Simulation summary

crystal & space group & system & measured & functional & remark & result \\
\hline
hexagonal BaPtSb & P6̄m2 & - & - & GGA-PBE & - & density of states within about 0.2 eV of the Fermi level 0.661 states/eV per atom \\
CuO & - & sheet, on the lattice of SnO & - & GGA-PBEsol & doubtful; without LO-TO splitting & highest zone-center phonon 634 cm-1 \\
Cr4OSe3Cl4 & Pmm2 & - & - & GGA-PBE & doubtful: it includes the strain energy of another functional's geometry & formation energy -0.97 eV/atom \\
cubic YH₃ & Fm3̄m & (001) biaxial strain, ε = +2.4% & unstrained YH3 (P-3c1): volume = 9.57 Å³/atom (diffraction) & r²SCAN & - & volume 8.7 Å³/atom \\